Computed values

MgCdGe2P4 [I-4] / PBEsol+D3 (remark: doubtful) / CBM effective mass 0.23 m_e
lead tin selenide (PbSnSe2) [R-3m], (11-20) face, film 13.0 angstroms in thickness / hybrid DFT (HSE06) / computed E_g^dir 1.183 eV
Cd2Zn2SiGeS8 [C2/m] / DFT-PBE / unit-cell parameter a 12.84 Å / lattice parameter b 7.359 Å / lattice constant c 7.360 Å
GeSb2Se2Te2 [R3m], sheet, 1 layer / DFT-PBE (remark: doubtful) / CBM depth below vacuum 5.14 eV
Fe2P-type Pd2Si, Ga substituting for Si (Ga(Si)) (site 2 of 2), x_Ga = 16.7% / DFT (r2SCAN) / N(E) within ~0.4 eV of E_F 0.280 states/eV per atom
BaSr2O3 [P-3m1] / DFT-PBEsol / unit-cell parameter a 3.704 Å / lattice constant c 9.121 Å
zincblende CdS, (110) face, film 12.6 angstroms in thickness / rSCAN / CBM depth below vacuum 4.47 eV [experimental value: CdS (P63mc): electron affinity = 4.8 eV (single crystal, photoemission)]
platinum selenide (PtSe2), Bi substituting for Pt (Bi(Pt)) in a sheet, x_Bi = 14.3% / DFT-PBE / work function φ 4.98 eV